{"formula": "monoclinic Sr4As2ClBr", "sg": "P2/m", "xc": "WC", "remark": "doubtful: it includes the strain energy of another functional's geometry", "formation energy per atom [eV atom⁻¹]": -1.7}
{"formula": "monoclinic K2PbI4", "sg": "C2/m", "xc": "HSE", "crystal density [g/cm³]": 4.153, "average nearest-neighbour interatomic distance [Å]": 3.347, "unit-cell parameter a [Å]": 15.91, "lattice constant b [Å]": 4.669, "unit cell dimension c [Å]": 9.993, "conventional unit-cell parameter β [°]": 121.4}
{"formula": "Sc2Ir", "sg": "I4/mmm", "xc": "GGA-PBEsol", "(ρλ)_avg over directions [10⁻¹⁶ Ω m²]": 11.92, "basal-plane ρλ [10⁻¹⁶ Ω m²]": 16.26, "ρλ along the c-axis [10⁻¹⁶ Ω m²]": 7.771, "Poisson's ratio from the Hill-averaged bulk and shear moduli": 0.285, "aggregate compressional wave velocity V_P [km/s]": 4.313, "transverse sound velocity v_t of the polycrystalline aggregate [km/s]": 2.364}
{"formula": "orthorhombic HfSnO4", "sg": "Cmmm", "case": "(100) plane strained biaxially by -0.75%", "xc": "BEEF-vdW", "V/N [Å3/atom]": 13}
{"formula": "MgZnSe2", "sg": "P3m1", "case": "-3% uniaxial strain along [0001]", "xc": "HLE17", "calculated minimum direct band gap [eV]": 2.500}
{"formula": "tetragonal MgGa2Ge2", "sg": "I4/mmm", "xc": "GGA-PBEsol", "min. optical phonon freq. at Γ (imag. as negative) [cm^-1]": 28.79}
{"formula": "orthorhombic niobium disilicide (NbSi2)", "sg": "Cmcm", "xc": "r2SCAN-L", "electronic density of states near the Fermi level (within about 0.2 eV) [states/eV per atom]": 0.408}
{"formula": "CaMg2Bi2", "sg": "P-3m1", "expt.": "volume 29.76 Å³/atom (diffraction)", "xc": "r2SCAN-L", "V/N [Å3/atom]": 30}
{"formula": "rhombohedral InGa2AlP4", "sg": "R3m", "xc": "r²SCAN", "min. optical phonon freq. at Γ (imag. as negative) [cm^-1]": 56.69, "Tr(κ_L)/3 at room temperature [W/m-K]": 33.92, "κ_lat ⊥ c at room temperature [W/m-K]": 40.23, "lattice thermal conductivity (κ_xx + κ_yy + κ_zz)/3 at room temperature with one isotope per element [W/m-K]": 34.81}
{"formula": "orthorhombic SrPbO2", "sg": "Pmmn", "xc": "MACE-MPA-0 (machine-learned potential)", "remark": "doubtful: it relaxed to a cell whose proportions differ from the given one's by over 8%", "formation energy per atom [eV atom⁻¹]": -2.0}
{"formula": "Pb3SnSeTe3", "sg": "P4/mmm", "case": "+3% biaxial strain in the (001) plane, other dimensions held", "xc": "PET-OMat-S (machine-learned potential)", "strain-induced change in total energy [meV per atom]": 18.04, "mean in-plane stress (negative in compression) [GPa]": 2.682}
{"formula": "orthorhombic yttrium sulfofluoride (YSF)", "sg": "Pnma", "case": "(001) plane strained biaxially by -2%", "xc": "r²SCAN", "ε(0)": 11}
{"formula": "Li2TeSeO6F2", "sg": "Cm", "xc": "SevenNet-l3i5+D3(BJ) (machine-learned potential)", "arithmetic mean of the Voigt and Reuss shear moduli [GPa]": 10.33, "VRH Young's modulus [GPa]": 26.56, "maximum zone-centre phonon frequency ω_max of the modelled cell [cm^-1]": 949.9, "LiSeO3F–LiTeO3F mixing energy (C2/m endmembers as reference) [meV per atom]": 9.486, "Poisson's ratio from the Hill-averaged bulk and shear moduli": 0.286}
{"formula": "tetragonal Ta2Ti5", "sg": "I4/mmm", "xc": "rMS-RPBEl", "formation energy per atom [eV atom⁻¹]": 0.1}
{"formula": "HfZrPt4Ni2", "sg": "I4/mmm", "xc": "sX-LDA", "electronic density of states near the Fermi level (within about 0.4 eV) [states/eV per atom]": 0.367}
{"formula": "orthorhombic La3PS2", "sg": "Immm", "case": "at the lattice parameters of Y3PS2", "xc": "HSE", "electronic density of states near the Fermi level (within about 0.2 eV) [states/eV per atom]": 0.289}